AgCs2Se4Ta (Fddd, #70)
functional: DFT-r2SCAN
bulk modulus K: 15 GPa

zinc-blende ZnS (F-43m, #216), +2% [001] uniaxial strain
functional: HISS
theoretical bandgap energy: 3.86 eV
experimental value: unstrained ZnS (β, F-43m): band gap 3.66 eV

YNbO4 (P2/c), on the lattice of InNbO4
functional: DFT-PBEsol
theoretical bandgap energy: 3.53 eV
experimental value: unstrained YNbO4 (C2/c): band gap 4.4 eV (transmittance)

CuNbPdRu (Pmmm, #47), lattice fixed to that of NbRuNiCu
functional: DFT (LDA)
electronic DOS in a window of about ±0.2 eV centered on the Fermi energy: 0.261 states/eV per atom
mean Fermi velocity ⟨v_F⟩: 4.772 10⁵ m/s

L11 PtPd (R-3m)
functional: BEEF-vdW
electronic DOS in a window of about ±0.2 eV centered on the Fermi energy: 2.074 states/eV per atom
mean Fermi velocity ⟨v_F⟩: 3.138 10⁵ m/s

BaCu2BP (I4mm), on the lattice of BaIr2BP
functional: DFT-HSE06
electronic DOS in a window of about ±0.2 eV centered on the Fermi energy: 0.339 states/eV per atom

Pb4S4SeSr (Imm2, #44)
functional: DFT-r2SCAN
mass density: 6.796 g/cm³
mean NN distance: 2.996 Å
lattice constant a: 4.264 Å
lattice parameter b: 6.033 Å
lattice constant c: 21.34 Å
avg. distance from Se to its 6 NNs: 3.053 Å

Ag2In2TiZr (P-4m2, #115)
functional: HISS
cell volume per atom: 21.5 Å³ per atom

CuSc2InN (P4/mmm)
functional: DFT-PBEsol
polycrystalline longitudinal sound velocity: 5.909 km s⁻¹
isotropic aggregate V_S: 3.384 km s⁻¹
elastic Debye temperature θ_D: 447.7 K

CdMg2Se4Zn (Cm, #8)
functional: DFT-r2SCAN
cell volume per atom: 26.0 Å³ per atom

AsFSe (P2_1/m, #11)
functional: r²SCAN+D3(BJ)
cell volume per atom: 21.5 Å³ per atom

NbVW (P-3m1, #164), sheared by +3.6% between the [0001] and [1-100] axes
functional: DFT-PBEsol
frequency of the lowest Γ-point optical mode (negative values denote imaginary frequencies): 131.7 1/cm

In2Te (Cmcm, #63), (100)-plane biaxial strain: +2%, cell clamped out of plane
functional: DFT-HSE06
theoretical bandgap energy: 0.00 eV

F2OTe (Pca2_1, #29)
functional: PET-OMAD-S+D3(BJ) (machine-learned potential)
frequency of the lowest Γ-point optical mode (negative values denote imaginary frequencies): 48.53 1/cm

Se2TlY (P6_3/mmc, #194), -2% equibiaxial strain in (0001)
functional: DFT-r2SCAN
strain energy per atom: 6.236 meV per atom
⟨σ_∥⟩ (tension positive): -1.757 GPa

ordered HgSe0.75S0.25 (Amm2, #38), -3% [010] uniaxial strain
functional: MACE-MPA-0 (machine-learned potential)
strain energy per atom: 2.411 meV per atom
σ_uniaxial (tensile > 0): -0.828 GPa

NbRuSi (P-6m2, #187), lattice fixed to that of NbRuGe
functional: DFT-HSE06
frequency of the lowest Γ-point optical mode (negative values denote imaginary frequencies): 128.9 1/cm

MoNb3Ru2 (Cmmm, #65)
functional: PET-MAD-S 1.6 (machine-learned potential)
cell volume per atom: 16.2 Å³ per atom

GaPtSn2Sr (Fmm2, #42)
functional: DFT-r2SCAN
electronic DOS in a window of about ±0.4 eV centered on the Fermi energy: 0.326 states/eV per atom
highest Γ-point phonon frequency of the simulation cell: 214.1 1/cm

CN4Si2 (Aea2, #41), +0.5% equibiaxial strain in (001)
functional: DFT-PBEsol
remark: without LO-TO splitting
maximum zone-center phonon frequency (no LO-TO splitting): 2290 1/cm

dicobalt boride (Co2B) (I4/mcm, #140), +0.8% equibiaxial strain in (001)
functional: DFT-r2SCAN
lattice constant a: 4.960 Å
lattice constant c: 4.226 Å
mass density: 8.223 g/cm³
mean NN distance: 2.122 Å
distance from cobalt to the closest atom in its first coordination shell: 2.126 Å
largest Co–ligand distance in the first coordination shell: 2.692 Å
experimental value: unstrained Co2B (CuAl2 type (C16), I4/mcm): a = 5.01, c = 4.21 Å; unstrained Co2B (I4/mcm): density 8100 kg/m³, or 8.1 g/cm³

ZrIrPdAl (F-43m)
functional: PET-MAD-S 1.6 (machine-learned potential)
E_f: -0.89 eV atom⁻¹

Ga3HfN3Zr5 (Cm, #8)
functional: DFT-HSE06
theoretical bandgap energy: 0.00 eV

Bi12O20Sn (I23, #197)
functional: DFT-HSE06
bulk modulus K: 56 GPa